Calculations on Ge₂Nb (space group #139) (on the lattice of VGe2) with DFT-HSE06 yield a calculated E_gap of 0.0 eV. Experimentally, unstrained Ge2Nb (P6222) has a band gap of 0 eV (a metal, no gap).

Calculations on GaIn₃Mg₂O₈ (space group #166) (-3.6% biaxial strain in the (11-20) plane) with DFT-r2SCAN yield a calculated lowest direct bandgap of 2.819 eV.